{"formula": "Na3Ba3AsSb2", "sg": "P-62m", "xc": "PBEsol", "remark": "without LO-TO splitting", "ω_max(Γ) [cm⁻¹]": 176}
{"formula": "BaMg2O3 (barium magnesium oxide)", "sg": "Immm, #71", "xc": "PET-OMAD-S (machine-learned potential)", "remark": "without LO-TO splitting", "ω_max(Γ) [cm⁻¹]": 515}
{"formula": "W2ZrS2Se4", "sg": "P-3m1, #164", "xc": "rVV10", "remark": "without LO-TO splitting", "ω_max(Γ) [cm⁻¹]": 319}
{"formula": "LiAl3As2Se2", "sg": "P-4m2", "xc": "r2SCAN", "remark": "without LO-TO splitting", "ω_max(Γ) [cm⁻¹]": 411}
{"formula": "Zn4SSe2Te", "sg": "I-42m, #121", "case": "[001] axis strained uniaxially by -1%", "xc": "r2SCAN", "remark": "without LO-TO splitting", "ω_max(Γ) [cm⁻¹]": 293}
{"formula": "Sn3GeO8", "sg": "P-4m2, #115", "case": "biaxial ε∥ = +2%, (110) plane", "xc": "PBEsol", "remark": "without LO-TO splitting", "ω_max(Γ) [cm⁻¹]": 753}
{"formula": "NiAlGe (nickel aluminum germanide)", "sg": "F-43m, #216", "case": "[110] axis strained uniaxially by +0.8%", "xc": "r2SCAN", "remark": "without LO-TO splitting", "ω_max(Γ) [cm⁻¹]": 294}
{"formula": "SrO (strontium oxide)", "sg": "P42/mnm, #136", "observed": "SrO (Fm-3m): highest zone-centre phonon 227 cm⁻¹ (infrared dielectric response)", "xc": "WC", "remark": "without LO-TO splitting", "ω_max(Γ) [cm⁻¹]": 440}
{"formula": "intermetallic Ni3Sn", "sg": "I4/mmm, #139", "case": "biaxial ε∥ = -3%, (110) plane", "xc": "PET-MAD-S 1.6 (machine-learned potential)", "remark": "without LO-TO splitting", "ω_max(Γ) [cm⁻¹]": 275}
{"formula": "YScCSe", "sg": "P-6m2", "xc": "PET-OMAD-S (machine-learned potential)", "remark": "without LO-TO splitting", "ω_max(Γ) [cm⁻¹]": 531}
{"formula": "BaPdInSn2", "sg": "I4mm", "xc": "HSE06", "remark": "without LO-TO splitting", "ω_max(Γ) [cm⁻¹]": 170}
{"formula": "Zn4PbSSe4", "sg": "R3m, #160", "xc": "r2SCAN", "remark": "without LO-TO splitting", "ω_max(Γ) [cm⁻¹]": 290}